Benchmark for Yb3Ga4Ge6 (C2/m)

Volume
- lab: 21.07 Å³/atom (diffraction)
- calculated, r2SCAN: 20.74 Å³/atom